Compound; Symmetry; System; Functional; Remark; Result; experimental value
Zr3Rh2PdAl3; P-62m; -; TASK; -; density of states within about 0.2 eV of the Fermi level 0.391 states/eV per atom; -
tetragonal CuNb4Si; P4/mcc; Ag incorporated on the Cu sublattice (Ag(Cu)), 1 in 8; DFT-LDA; doubtful: it includes the strain energy of another functional's geometry; substitution energy 1.17 eV; -
tetragonal AlAgMg6; I4/mmm; -; MACE-MPA-0 (machine-learned potential); -; formation energy -0.04 eV/atom; -
LaTlI; P-3m1; sheet, 1 layer; DFT-LDA; -; electron affinity 3.94 eV; -
monoclinic SnHgAg2OTe3; Cm; -; r²SCAN; -; calculated band gap 0.00 eV; -
TiFe2Zn20; Fd-3m; -; GGA-PBEsol; -; bulk modulus 116 GPa; -
orthorhombic Cu2Mg5Ca; Immm; -; r²SCAN; -; "lattice constant a 4.103 Å; lattice constant b 8.200 Å; lattice constant c 10.23 Å; density 2.784 g/cm³; mean distance to the nearest neighbour 2.741 Å; shortest distance between two atoms 2.657 Å"; -
tetragonal MgCaGe; P4/nmm; -; HSE; -; volume 23.8 Å³/atom; -
CdZn6O7; Imm2; neutral O vacancy (site 3 of 4), 28-atom cell; HSE; -; "mean outward shift of the defect site's first shell of neighbours -0.149 Å; largest shift of a host atom 0.405 Å"; -
orthorhombic NpNaCO5; Pmn21; -; r²SCAN; -; volume 14.2 Å³/atom; volume = 14.16 Å³/atom (diffraction)
orthorhombic In5Ag2Sr; Immm; (100) surface, 11.0 Å film; PET-MAD-S 1.6 (machine-learned potential); -; surface energy 0.63 J/m2; -
α-AlLiSi2O6; -; -; r²SCAN; -; formation energy -3.03 eV/atom; formation enthalpy = -3046 kJ/mol (α-spodumene, 298 K)
WSTe; -; neutral S vacancy defect (Vac(S)) in a sheet, 36-atom cell; vdW-DF-cx; -; electron affinity 4.00 eV; -
trigonal Cd3Mg3Se4Te2; P3m1; neutral Mg antisite on the Se site (Mg(Se)) (site 2 of 4), 48-atom cell; B3LYP; doubtful; "calculated widest gap near the Fermi level 1.066 eV; net spin moment of the cell 0.000 μB"; -
hexagonal ZnSc6Sb2; P-62m; neutral Zn antisite on the Sb site (Zn(Sb)), 27-atom cell, from the pure elements; r²SCAN; -; formation energy 2.35 eV; -
NaBa3RuO6; R-3c; Co substituting for Ru, 1 in 4; HSE; not the ground state; substitution energy 2.50 eV; -